TaAlO3 (C2/m)
functional: hybrid DFT (HSE06)
formation energy: -2.22 eV per atom

alpha-TiY2O5(010) surface
functional: DFT (r2SCAN)
surface energy: 1.17 J/m²

BiSc2Te(230) surface (Pbcm)
functional: DFT (r2SCAN)
work function: 3.78 eV

Ta4GeB (P4/nbm)
functional: DFT (r2SCAN)
net magnetic moment: 0.00 μB per atom

CrUO4 (Pbcn)
functional: r2SCAN+U
density: 8.00 g/cm³
energy above competing phases: -31 meV/atom

covellite CuS (P63/mmc), no spin
functional: DFT (r2SCAN)
volume: 16.8 Å³ per atom
expt.: CuS (P63/mmc): volume = 16.97 Å³/atom (diffraction)

CsNdS2 (P63/mmc), (10-11) surface
functional: r2SCAN+rVV10
surface energy: 0.65 J/m²

Gd15AcBi16O48 (R3)
functional: DFT (r2SCAN)
volume: 16.0 Å³ per atom

Cr2MnLi3O6 (P-1)
functional: DFT (r2SCAN)
density: 4.32 g/cm³
energy above competing phases: 15 meV/atom
cohesive energy: 5.00 eV/atom

wolframite-type WZnO4
functional: DFT (r2SCAN)
hole hopping barrier: 0.04 eV

ZrAg2Cs2Te4 (C222)
functional: DD-r2SCANH with spin-orbit coupling
excess of the least direct gap over the band gap by DD-r2SCANH: 0.35 eV

CaRu2P2 (I4/mmm)
functional: DFT (r2SCAN)
net magnetic moment: 0.00 μB per atom

NiCo3Zr4(211) surface (Im-3m)
functional: DFT (r2SCAN)
surface energy: 2.06 J/m²

Pt2CuSe4 (Fd-3m)
functional: r2SCAN+rVV10
shear modulus: 28 GPa
Young's modulus: 77 GPa

BiZnPt(110) surface (F-43m)
functional: DFT (r2SCAN)
work function: 4.39 eV

MnZnF6 (Fm-3m)
functional: hybrid DFT (HSE06)
formation energy: -2.46 eV per atom

HgCuAgSiSe4 (Pc)
functional: r2SCAN+rVV10
net magnetic moment: 0.00 μB per atom

MnCs2F4 (I4/mmm), start: HSE06
functional: spin-polarised G0W0 from HSE06 (with r2SCAN+U's spin-orbit coupling added)
band gap by G0W0 from HSE06 with spin-orbit coupling: 7.39 eV
splitting of the conduction edge between the spins by G0W0 from HSE06 with spin-orbit coupling: 0.00 eV
margin from the conduction edge up to the lowest empty d level by G0W0 from HSE06 with spin-orbit coupling: 1.86 eV

Bi4Ag3Dy3 (I-43d)
functional: the study of doping limits (r2SCAN, against HSE06's band edges)
p-type doping limit above the valence-band top: -0.30 eV
n-type doping limit below the conduction-band bottom: 0.41 eV

Hf5Ge2Si2 (Cmce)
functional: DFT (r2SCAN)
formation energy: -0.79 eV per atom

MoYN3(010) surface (C2/c)
functional: DFT (r2SCAN)
remark: about 0.4 eV less on a face of like energy
semilocal electron affinity: 3.87 eV
semilocal ionisation energy: 6.23 eV

Zr12C8N5 (P3m1), without spin polarization
functional: DFT (r2SCAN)
volume: 12.6 Å³ per atom

GaInCu2Te2Se2(12-1) surface (C2)
functional: r2SCAN+rVV10
surface energy: 0.52 J/m²

Al2AgLa(150) surface (Cmcm)
functional: DFT (r2SCAN)
surface energy: 1.04 J/m²